Calculated properties

compound, symmetry, case, theory, result, experimental value
Ca2PdN2, I4/mmm, -, r2SCAN+rVV10, ΔHf -0.71 eV per atom, -
Au3In, Pm-3m, -, r2SCAN, volume per atom 18.4 Å3/atom, Au3In (Pmmn): volume = 17.98 Å³/atom (diffraction)
titanium(IV) nitride (Ti3N4), Pnma, -, HSE12, calculated band-gap energy 1.26 eV, Ti3N4 (phase not stated): optical gap = 0.93 eV
Be2Cd2HgSe5, R3m, -, PBEsol, elastic modulus C33 126.7 GPa; elastic modulus C44 16.77 GPa; Poisson's ratio from the Hill-averaged bulk and shear moduli 0.346; vL (polycrystal) 3.745 km/s; S-wave velocity of the polycrystalline material 1.818 km/s; Debye characteristic temperature from elastic data 212.3 K, -
silicon ditelluride (SiTe2), I-42d, +1.6% uniaxial strain parallel to [001], r2SCAN, calculated lowest direct bandgap 1.763 eV, -
MgAs2P2, P21/c, -, BEEF-vdW, volume per atom 22.3 Å3/atom, -
NiCdGa, Amm2, -, PBEsol, Debye characteristic temperature from elastic data 308.4 K, -
Pt3S2Se4, P-3m1, -, rev-vdW-DF2, incompressibility 52 GPa, -
WRu, Pm-3m, with the lattice vectors of TiRu, PBEsol, mean density of states in a window of roughly ±0.2 eV centred on EF 1.731 states/eV per atom; mean Fermi speed 3.738 10⁵ m/s; spin polarization around the Fermi energy 13.61 %, -
Pt3Ni2Au, P4/mmm, at a pressure of 5 GPa, LDA, magnetization M 0.22 μ_B/atom, -
B4AsP3, Cm, -, r2SCAN, mean nearest-neighbour (NN) distance of phosphorus for a coordination number of 4 1.975 angstrom; mean nearest-neighbour (NN) distance of arsenic for a coordination number of 4 2.037 angstrom, -
Mg2LaZnP3, P63/mmc, -, PET-MAD-S 1.6 (machine-learned potential), incompressibility 62 GPa, -